According to PBEsol, a two-dimensional crystal of tantalum(IV) sulfide has a work function Φ of 5.97 eV. At the PET-OMat-S (machine-learned potential) level, TiNbCo$_6$ (P4/mmm) shows a bulk elastic modulus of 199 GPa. At the LDA level, CdCl2 (R-3m) (-1.5% uniaxial strain along [1-100]) shows a strain energy E$_s$ of 0.811 meV per atom and a uniaxial stress (tension positive) of -0.752 GPa. At the PBEsol level, SnSi$_2$ (Imma) shows an electronic DOS in a window of about ±0.2 eV centered on the Fermi energy of 0.121 states/eV per atom. According to PBEsol, niobium dioxide (I4$_1$/amd) (-1.5% [001] uniaxial strain) has a mean ε$_{trans}$ of 0.102 %. According to PET-OMAD-S (machine-learned potential), Cu3Au-type Pt$_3$Sn has a G$_{VRH}$ of 61.08 GPa, a VRH-averaged elastic modulus E of 166.7 GPa, an elastic stiffness c11 of 269.4 GPa, an elastic stiffness c12 of 173.2 GPa, an elastic stiffness c44 of 71.64 GPa and a Hill-averaged Poisson ratio of 0.365. At the PBEsol level, B2 YRh shows a mean atomic volume of 19.4 Å3/atom. Measurements on it find a volume of 19.77 Å³/atom (diffraction). At the PBE level, BaCaHf2O6 (P4/mmm) (at 6 GPa) shows a volumetric change of -3.455 %.